DFT results

Crystal  Space group  System  Method  Remark  Result  experiment
YSi₂TaO₈  I4̄m2, no. 119  +3% shear strain between [001] and [110]  PBEsol  -  energy relative to the unstrained cell 2.919 meV/atom; shear stress 2.830 GPa  -
CuS  F-43m  -  SevenNet-l3i5 (machine-learned potential)  -  energy of formation -0.19 eV/atom  CuS (P63/mmc): formation enthalpy -53.14 kJ/mol, or -0.2754 eV/atom (298 K)
Rh  -  -  PBEsol  -  bulk modulus 297 GPa  bulk modulus 266.5 GPa (300 K)
ReFe9  P-6m2  -  PET-OMat-S (machine-learned potential)  -  volume 11.4 Å³/atom  -
InAlAsSb  R3m, no. 160  -  PBEsol  -  volume 28.5 Å³/atom  -
Na₂HgO₂  I4/mmm, no. 139  -  PBE  -  volume 16.2 Å³/atom  volume 15.58 Å³/atom (diffraction)
Zr₆TiTe₂  P6̄2m, no. 189  -  rSCAN  doubtful: it includes the strain energy of another functional's geometry  energy of formation -0.49 eV/atom  -
LiFeAs  P4/nmm, no. 129  spins alternating (001) planes  PBE  -  lattice constant a 3.777 Å; lattice constant c 6.127 Å; density 5.232 g/cm³; mean distance to the nearest neighbour 2.461 Å  LiFeAs (P4/nmm): a = 3.791 Å
HfO2  P42/nmc  -2% biaxial strain in the (001) plane  GW (G0W0 from PBE)  -  calculated smallest direct gap 6.431 eV  unstrained HfO2 (monoclinic, P21/c): smallest direct gap 5.61 eV (powder, 300 K, diffuse reflectance)
SiGe  P3m1, no. 156  -  r2SCAN  -  energy of formation 0.02 eV/atom  -
FeSeS  Pmn2₁, no. 31  +2.4% biaxial strain in the (100) plane, other dimensions held  PBEsol  -  mean distance to the nearest neighbour 2.293 Å; shortest distance from S to its first shell of neighbours 2.265 Å; longest distance from S to its first shell of neighbours 2.481 Å  -
CsSnF₃  Pm3̄m, no. 221  -  r2SCAN  doubtful: it includes the strain energy of another functional's geometry  energy of formation -2.58 eV/atom  -
GaSBr  Pmmn  -2.4% uniaxial strain along [010]  PBE+D3(BJ)  -  static permittivity 22.0  -
ZrSi₅Ge₆  P3m1, no. 156  -  PBEsol  -  energy of formation 0.14 eV/atom  -
Hg₂AsCl  P3m1, no. 156  on the lattice of Cd2AsCl  PBE  -  density of states within about 0.2 eV of the Fermi level 0.178 states/eV per atom  -
CdMnTe2  Cm  +3% uniaxial strain along [100]  PBE+U  -  largest spin moment on one atom 4.524 μB  -